Calculated properties

(010) Al4As3F3 surface (space group Cm, monoclinic), thickness t = 7.9 Å; PBE; calculated E_g^dir: 1.874 eV
BiSbSTe2 (space group R3m); LDA; calculated E_g^dir: 0.360 eV
(010) AlBN2 surface (space group Cm, monoclinic), thickness t = 4.1 Å; HSE06@PBE; calculated E_g^dir: 2.728 eV
GaIn2P3 (space group I-4m2, tetragonal); RPBE; calculated E_g^dir: 0.993 eV
(100) AlB2N3 surface (space group I-4m2, tetragonal), thickness t = 4.1 Å; WC (remark: doubtful: the gap is so narrow that the bands may be crossed or inverted); calculated E_g^dir: 0.018 eV
(010) Al2GaP2As surface (space group Imm2, orthorhombic), thickness t = 11.7 Å; HSE06@PBE; calculated E_g^dir: 2.321 eV
BaMg2Sb2 (space group P-3m1), (10-11) surface, 11.2 Å film; PBE; calculated E_g^dir: 0.822 eV
(010) hafnium titanate surface (space group Pc, monoclinic), thickness t = 10.5 Å; HSE06 (remark: doubtful: the cells may differ in a second way, such as a distortion that only some of them made, so their differences needn't come from the stated change); calculated E_g^dir: 5.033 eV
(100) Ge2Si5C surface (space group I-4, tetragonal), thickness t = 10.5 Å; SCAN; calculated E_g^dir: 0.526 eV
vacancy-ordered double perovskite rubidium hexabromostannate; PBE0@PBE; calculated E_g^dir: 3.051 eV
(10-10) 4H-silicon carbide surface, hydrogen-terminated film, 5.3 Å thick; HSE06; calculated E_g^dir: 4.230 eV [experiment: bulk SiC (3C, F-43m): smallest direct gap 6.0 eV (298 K)]
(110) double perovskite BYNO surface, thickness t = 11.9 Å; HSE06@PBE; calculated E_g^dir: 3.960 eV [experiment: bulk Ba2YNbO6 (Fm-3m): band gap 3.8 eV (powder, diffuse reflectance)]
MoWS2Te2 (space group Cm, monoclinic), isolated sheet, layer count 1; HSE06@PBE; calculated E_g^dir: 1.996 eV
ZrHf2Se6 (space group C2/m, monoclinic); HSE06@PBE; calculated E_g^dir: 1.187 eV
AlInSeTe (space group P3m1, trigonal), isolated sheet, 3L; PBE0@PBE; calculated E_g^dir: 1.843 eV
AlGa2InS6 (space group Cm, monoclinic), isolated sheet, layer count 1; PBE+D3(BJ); calculated E_g^dir: 1.173 eV
As2Se3 (space group R-3m); PBE+D3(BJ) (remark: doubtful: the gap is so narrow that the bands may be crossed or inverted); calculated E_g^dir: 0.142 eV [experiment: As2Se3 (phase not stated): smallest direct gap 2.0 eV (single crystal, 300 K, optical absorption)]
rutile tin dioxide (space group P42/mnm, tetragonal); PBEsol; calculated E_g^dir: 0.917 eV [experiment: band gap 3.8 eV (rutile, powder, UV-vis-NIR diffuse reflectance)]
Hf4Se3S5 (space group Cm); HSE06@PBE; calculated E_g^dir: 1.516 eV
(100) tetragonal strontium titanate surface, thickness t = 8.3 Å; r2SCAN; calculated E_g^dir: 2.832 eV [experiment: bulk SrTiO3 (perovskite, I4/mcm): band gap 3.26 eV (single crystal, 3 K, optical absorption)]
(0001) Mo3NaSe3 surface (space group P63/m, hexagonal), thickness t = 9.0 Å; PBE (remark: doubtful: the gap is so narrow that the bands may be crossed or inverted); calculated E_g^dir: 0.059 eV
(11-20) Sn2GeSeTe2 surface (space group P3m1, trigonal), thickness t = 4.3 Å; HSE06; calculated E_g^dir: 1.517 eV
(100) dicesium trisulfide surface (space group Cmc21, orthorhombic), thickness t = 15.7 Å; vdW-DF-C09; calculated E_g^dir: 1.428 eV
delta-GaSe (space group P63mc), sheet, 2 layers; PBEsol+D3(BJ); calculated E_g^dir: 1.686 eV [experiment: GaSe (P63mc): band gap 3.5 eV (film, 1 layer, 77 K, scanning tunnelling spectroscopy)]
Ta2PdN3Br3 (space group Cm, monoclinic); LDA; calculated E_g^dir: 0.833 eV
(100) BiLiSeTe surface (space group Pmn21, orthorhombic), thickness t = 6.7 Å; HSE06@PBE; calculated E_g^dir: 1.176 eV
Al2SeS (space group R3m); HSE03; calculated E_g^dir: 3.059 eV
(11-20) AlGa3As3Sb surface (space group P3m1, trigonal), thickness t = 10.3 Å; PBE; calculated E_g^dir: 1.035 eV
(11-20) AlScY2O6 surface (space group P-6m2, hexagonal), thickness t = 3.5 Å; r2SCAN; calculated E_g^dir: 4.165 eV
(11-20) CuPt-ordered AlGaAs2 surface, thickness t = 10.2 Å; PBE; calculated E_g^dir: 1.051 eV
AuRbS, film with its surfaces parallel to the (100) planes, ~10 Å thick; PBEsol; calculated E_g^dir: 1.870 eV
SiCO4 (space group Cc), (010) surface, 7.8 Å film; PBE0@PBE; calculated E_g^dir: 8.538 eV